Experiment gives undoped HInO2 (phase not stated) a band gap of 3.7 eV. HSE06 predicts that lead on the indium site in HInO$_{2}$ (space group P2$_{1}$3) (sublattice concentration 1/8) (remark: doubtful: the moment doesn't fit the electron count, so bands are partly filled on this k-mesh) has a theoretical widest gap near the Fermi level of 1.415 eV, a theoretical gap between filled and empty levels of 0.000 eV, a net spin moment of the cell of 0.750 μB and a largest spin moment on one atom of 0.229 μB.
r2SCAN gives LaAuO (space group P4/nmm) an energy of formation of -2.4 eV/atom.
SG4 gives the LaIrSn(10-10) surface (space group P-62m) (6.4 Å thick film) (remark: doubtful: it includes the strain energy of another functional's geometry) a surface energy of 1.3 J/m2.
PET-OMAD-S (machine-learned potential) predicts that Ta$_{3}$V$_{2}$C$_{5}$ (space group C2/m) has a lowest optical phonon at the zone centre (negative if imaginary) of 98.71 cm⁻¹.
PBEsol gives the YbFe$_{4}$Ge$_{2}$(1 0 0) surface (space group P4$_{2}$/mnm) (10.6 Å thick film) a mean distance to the nearest neighbour of 2.370 Å, a distance between the film's outermost nuclei of 10.49 Å and a shortest distance between two atoms of 2.232 Å.
HSE06 predicts that the CaMg$_{5}$Cu$_{2}$(1 0 0) surface (space group Immm) (10.2 Å thick film) (remark: doubtful: it includes the strain energy of another functional's geometry) has a surface energy of 0.8 J/m2.
In the lab, bulk GaTaO4 (P2/c) shows a band gap of 4.61 eV (powder, diffuse reflectance). HSE06 predicts that the GaTaO$_{4}$(0 1 0) surface (space group Pbcn) (17.4 Å thick film) has a theoretical band gap of 4.7 eV.
r2SCAN predicts that the LaAu$_{2}$ZnAl$_{2}$(11-20) surface (space group P-3m1) (8.8 Å thick film) has a mean distance to the nearest neighbour of 2.690 Å, a distance between the film's outermost nuclei of 6.692 Å and a shortest distance between two atoms of 2.522 Å.